Task: estimate the r2SCAN meta-GGA result for KTaO3 (space group Pm-3m) (-2% biaxial strain in the (001) plane) (remark: doubtful).
Answer: hole effective mass (harmonic mean over directions) 1.436 m_0

Task: estimate the r2SCAN+rVV10 result for hexagonal germanium diselenide (GeSe2) (space group P6222).
Answer: CBM effective mass 0.09 m_0

Q: What does RPBE give for hexagonal TaSSe (space group P-6m2) (remark: doubtful)?
A: The DOS near EF (about ±0.4 eV) is 0.636 states/eV per atom.

Task: estimate the DFT (PBE) result for hexagonal ZrRuB (space group P-62m) (remark: doubtful: it includes the strain energy of another functional's geometry).
Answer: ΔEf -0.69 eV per atom

Q: What does DFT (PBEsol) give for HfZrNi2Si4 (space group Pm)?
A: The ΔEf is -0.69 eV per atom.

Task: estimate the SevenNet-l3i5 (machine-learned potential) result for PtAuZn2Ge2 (space group R-3m).
Answer: elastic tensor component C11 69.41 GPa, elastic tensor component C12 77.80 GPa, elastic tensor component C13 64.48 GPa, elastic tensor component C33 88.42 GPa and elastic tensor component C44 4.78 GPa

Q: What does DFT (PBEsol) give for rock-salt AgCl (space group Fm-3m) (-0.75% uniaxial strain along [110])?
A: The CBM effective mass is 0.25 m_0.
When unstrained AgCl (Fm-3m) is measured, the electron mass is 0.43 m_e (polaron mass, cyclotron resonance).

Task: estimate the AM05 result for orthorhombic ZrMo3Fe3Si6 (space group Cmm2) (remark: not the ground state; doubtful: it includes the strain energy of another functional's geometry).
Answer: ΔEf -0.43 eV per atom

Q: What does MACE-MPA-0+D3(BJ) (machine-learned potential) give for cubic PbZrO3 (space group Pm-3m)?
A: The K0 is 167 GPa.
When PbZrO3 (Pbam) is measured, the bulk modulus is 102 GPa.

Task: estimate the PET-OMat-S (machine-learned potential) result for cubic YPtCu4 (space group F-43m) (remark: without LO-TO splitting).
Answer: top zone-centre optical mode 288 cm-1

Q: What does DFT (PBEsol) give for a sheet of InGaSSe (ε_biax = +1% in plane) (remark: doubtful)?
A: The conduction band minimum below the vacuum level is 4.40 eV.

Task: estimate the DFT-LDA result for hexagonal In2SbF (space group P-6m2) (at p = 2 GPa).
Answer: cell volume per atom 21.6 Å³/atom

Q: What does DFT-LDA give for cubic iron (Fe) (space group Fm-3m)?
A: The cell volume per atom is 9.6 Å³/atom.
As measured, it has a volume of 11.58 Å³/atom (diffraction).

Q: What does DFT (PBEsol) give for tetragonal TaTiO4 (space group P-421m)?
A: The net magnetic moment μ is 0.14 Bohr magnetons per atom.

Q: What does DFT (PBEsol) give for RuCo6Ni (space group Pm)?
A: The ΔEf is 0.09 eV per atom.

Task: estimate the HSE06@PBE result for monoclinic cesium hydrogen sulfate.
Answer: calculated energy gap 7.54 eV

Q: What does DFT (PBE) give for hexagonal Na2ZrWS4 (space group P-6m2) ((11-20) biaxial strain, ε = +0.5%)?
A: The DOS near EF (about ±0.2 eV) is 0.727 states/eV per atom, the strain energy Es is 0.101 meV atom⁻¹ and the average in-plane normal stress (+ tensile, − compressive) is 0.335 GPa.

Q: What does DFT (PBEsol) give for trigonal HgZnS2 (space group P3m1) (+2% biaxial strain parallel to (11-20), zero out-of-plane strain) (remark: doubtful: the gap is so narrow that the bands may be inverted)?
A: The CBM effective mass is 0.05 m_0.

Q: What does WC give for monoclinic lutetium niobate (LuNbO4) (space group P21)?
A: The CBM effective mass is 1.76 m_0.

Task: estimate the DFT-LDA result for rock-salt TaC (space group Fm-3m) (+0.75% biaxial strain in the (110) plane).
Answer: calculated energy gap 0.00 eV

Task: estimate the DFT-LDA result for orthorhombic antimony sulfoiodide (SbSI) (space group Pnma) (strained +3% in shear between [010] and [100]) (remark: doubtful: differences from other cells or methods may come from unequal k-meshes, smearings or other settings).
Answer: CBM effective mass 0.29 m_0

Task: estimate the SCAN result for cubic KGaHg2 (space group F-43m).
Answer: ΔEf -0.02 eV per atom

Task: estimate the DFT (PBEsol) result for TaVS5 (space group Pm) (at 6 GPa).
Answer: DOS near EF (about ±0.2 eV) 0.400 states/eV per atom

Q: What does PW91 give for a sheet of SnGeBi4S8?
A: The calculated energy gap is 0.61 eV.